DFT results

formula; symmetry; system; functional; remark; result; expt.
potassium metatantalate; Pm-3m; (001) in-plane biaxial strain of -3.6%; HSE06@PBE; -; calculated band gap 4.01 eV; unstrained KTaO3 (perovskite, Pm-3m): band gap 3.6 eV
zinc-blende aluminium arsenide; F-43m; ε_[110] = -3.6%, uniaxial; r2SCAN; -; mean electron effective mass 0.32 m_e; unstrained AlAs (zincblende, F-43m): electron mass 0.35 m_e (300 K)
RhRu2; P-3m1; -; r2SCAN; -; "resistivity from phonons at 300 K (in the basal plane) 7.900 μΩ cm; resistivity from phonons at 300 K (along c) 13.83 μΩ cm; electron-phonon coupling constant λ 0.633; electrons' mean free path at 300 K 5.938 nm"; -
zirconium silicon sulfide; P4/nmm; -; PBEsol; without LO-TO splitting; highest zone-center phonon frequency 363 cm-1; highest zone-centre phonon 347 cm⁻¹ (tetragonal PbFCl-type, single crystal, 300 K, Raman spectroscopy)
LaLi3; Pm-3m; -; PBEsol; -; "density of states within about 0.4 eV of the Fermi level 1.383 states/eV per atom; highest zone-centre vibration of the computed cell 268.3 cm⁻¹"; -
L10 PdZn; P4/mmm; -; PBEsol; -; "lattice constant a 2.865 Å; lattice constant c 3.339 Å; density 10.41 g/cm³; mean distance to the nearest neighbour 2.625 Å"; a = 2.899, c = 3.346 Å (diffraction)
TaMoN2; Pmm2; -; PBEsol; -; "Poisson's ratio (Hill average) 0.264; longitudinal speed of sound in a polycrystal 7.202 km/s; transverse speed of sound in a polycrystal 4.076 km/s; elastic Debye temperature 620.9 K"; -
AlMoN2; P3m1; -; PBEsol; -; lowest optical phonon at the zone centre (negative if imaginary) 165.0 cm⁻¹; -
MoTa; Cmmm; -; LDA; -; volume 16.0 Å³/atom; -
YCo2Si2; I4/mmm; -; LDA; -; density of states within about 0.2 eV of the Fermi level 0.570 states/eV per atom; -
ZnO; F-43m; -2% biaxial strain in the (111) plane; HSE06@PBE; -; calculated smallest direct gap 2.468 eV; unstrained ZnO (zinc blende, F-43m): band gap 3.27 eV
rock-salt calcium monotelluride; -; at 1 GPa; PBEsol; -; "elastic constant C44 18.81 GPa; Poisson's ratio (Hill average) 0.249; longitudinal speed of sound in a polycrystal 4.198 km/s; transverse speed of sound in a polycrystal 2.427 km/s; elastic Debye temperature 256.9 K"; -
α-lithium aluminium oxide; R-3m; ε = -4.5% along [0001], all other strain components zero; PBEsol; without LO-TO splitting; highest zone-center phonon frequency 724 cm-1; -
FH3K4; Pm-3m; -; PET-OMAD-S (machine-learned potential); -; "transverse speed of sound in a polycrystal 2.570 km/s; elastic Debye temperature 307.2 K"; -
STeZn2; P-4m2; (001) in-plane biaxial strain of -1.5%; PBEsol+D3(BJ)+U; -; "energy relative to the unstrained cell 2.718 meV/atom; mean in-plane stress, positive in tension -1.288 GPa"; -
MgCd3Te4; Cm; -; PET-OMAD-S (machine-learned potential); -; formation energy -0.49 eV/atom; -
zinc-blende beryllium selenide; -; -; PBEsol; -; volume 16.8 Å³/atom; -
ScAg2Al; Fm-3m; on the lattice of LiAg2Al; PBEsol; -; "density of states within about 0.2 eV of the Fermi level 0.356 states/eV per atom; mean Fermi velocity 6.136 10⁵ m/s"; -
Al2BP3; I-4m2; +1% uniaxial strain along [100]; AM05; -; calculated band gap 0.70 eV; -
ScInN2; P3m1; -; PBE; -; mean electron effective mass 0.20 m_e; -
TaMo2N3; P-62m; -; MACE-MPA-0 (machine-learned potential); -; lowest optical phonon at the zone centre (negative if imaginary) 146.8 cm⁻¹; -
AlCNb2 MAX phase; -; ε_[0001] = +2.4%, uniaxial; PBE; -; volume 14.8 Å³/atom; -
potassium bismuth disulfide; R-3m; -; revPBE; -; mean electron effective mass 0.26 m_e; -
rhombohedral Al4C3; R-3m; +1% biaxial strain in the (0001) plane; PBEsol on HSE06 bands + spin-orbit coupling; -; "electron mobility at 300 K (mean over directions) 169.6 cm²/(V s); electron mobility at 300 K (in the strained plane, on average) 225.1 cm²/(V s); electron mobility at 300 K (normal to the strained plane) 58.53 cm²/(V s); hole mobility at 300 K (mean over directions) 21.94 cm²/(V s); hole mobility at 300 K (in the strained plane, on average) 27.00 cm²/(V s); hole mobility at 300 K (normal to the strained plane) 11.81 cm²/(V s)"; -
Ir3Rh; P-6m2; -; PET-OMat-S (machine-learned potential); -; formation energy 0.06 eV/atom; -
AlGa2NP2; I-4m2; -; r2SCAN; -; hole mass (harmonic mean over directions) 0.298 m_e; -
MgAl2O4 spinel; Fd-3m; -; PBEsol; -; hole mass (harmonic mean over directions) 2.479 m_e; -
WSiC2; P3m1; -; PBEsol; without LO-TO splitting; highest zone-center phonon frequency 780 cm-1; -
calcium carbodiimide; R-3m; +1.6% biaxial strain parallel to (0001), zero out-of-plane strain; PBE; -; mean electron effective mass 0.63 m_e; -
CuNb; P6_3/mmc; -; vdW-DF2; -; volume 17.7 Å³/atom; -
barium hydride nitride; R-3m; (0001) in-plane biaxial strain of +0.5%; PBEsol; -; calculated band gap 0.95 eV; -
CaF2-type platinum dialuminide; -; -; PBE; -; volume 17.6 Å³/atom; volume 17.20 Å³/atom (diffraction)